Simulation summary

## InBr [Pm-3m]
DFT-HSE06 results
computed band gap: 1.64 eV
experimental value: InBr (Cmcm): band gap = 2.13 eV (single crystal, 2 K, wavelength-modulated absorption)